Computed values

| formula | space group | case | theory | calculated min. direct gap [eV] | observed |
|---|---|---|---|---|---|
| monoclinic Zn5Se3STe | Cm, monoclinic | -1% biaxial strain parallel to (001) | HSE06 hybrid DFT | 1.970 | - |
| monoclinic Sn3S2BrCl | Cm, monoclinic | at the lattice parameters of Pb3S2BrCl | DD-RSH-CAM+SOC | 1.340 | - |
| rhombohedral Cd3HgSe4 | R3m, rhombohedral | - | DD-r2SCANH | 1.017 | - |
| RbZn4P2As | P4/mmm | - | DD-r2SCANH | 1.109 | - |
| rhombohedral Ga2TeS | R3m, rhombohedral | under 2 GPa pressure | MN12-SX | 1.312 | - |
| rutile SnO2 | - | +1.2% biaxial strain parallel to (110) | r2SCAN meta-GGA | 1.486 | SnO2 (P42/mnm): band gap = 3.7 eV (n-type) |
| rhombohedral AuIrSe2 | R-3m, rhombohedral | - | vdW-DF3-opt1 | 1.083 | - |
| tetragonal YCuOTe | P4/nmm, tetragonal | - | LDA (VWN) | 1.749 | - |
| monoclinic Sr4Se2BrCl3 | Cm, monoclinic | - | DD-r2SCANH | 5.745 | - |
| hexagonal LiO | P63/mmc, hexagonal | +1% biaxial strain parallel to (11-20) | r2SCAN meta-GGA | 2.773 | unstrained LiO (P63/mmc): optical gap = 3.0 eV (powder, 295 K, UV/Vis diffuse reflectance) |
| tetragonal Cu2InBSe4 | I-4, tetragonal | - | MS-B86bl | 0.836 | - |
| orthorhombic BaSrHgSb2 | Cmc21, orthorhombic | - | MS-B86bl | 0.216 | - |
| triclinic BeZnGe2Sb3P | P1, triclinic | - | GW (G0W0 from r2SCAN) | 1.060 | - |
| hexagonal W3MoSe8 | P-6m2, hexagonal | - | rVV10 | 1.142 | - |
| Cd3HgTe4 | R3m | +2.25% uniaxial strain along [1-100], other dimensions held | GW (G0W0 from HSE06) | 0.929 | Cd0.75Hg0.25Te (alloy, F-43m): optical gap = 1.03 eV (film, electrodeposited, annealed at 300 C, optical absorption) |
| tetragonal B2NP | I-42d, tetragonal | - | DSH | 3.494 | - |
| rhombohedral KTaO3 | R-3, rhombohedral | - | HSE06 hybrid DFT | 6.339 | KTaO3 (Pm-3m): smallest direct gap = 4.35 eV (single crystal, spectroscopic ellipsometry) |
| YAgO2 | P63/mmc | at 4 GPa | mBJ | 4.005 | - |
| cubic CaZrF6 | Fm-3m, cubic | at the lattice parameters of CaTiF6 | HSE06 hybrid DFT | 9.669 | - |
| monoclinic InGa2PAs2 | Cm, monoclinic | - | r2SCAN+rVV10 | 0.797 | - |
| rhombohedral CsAgBr2 | R-3m, rhombohedral | at the lattice parameters of RbAgBr2 | HSE06 hybrid DFT | 3.833 | - |
| rhombohedral ScAl2CNO | R-3m, rhombohedral | - | HISS | 2.513 | - |
| K2SnH6 | P-3m1 | - | HSE06 hybrid DFT | 2.183 | - |
| α-HfNCl | - | - | HSE06+D3(BJ) | 3.261 | HfNCl (R-3m): smallest direct gap = 4.0 eV (powder, optical spectroscopy) |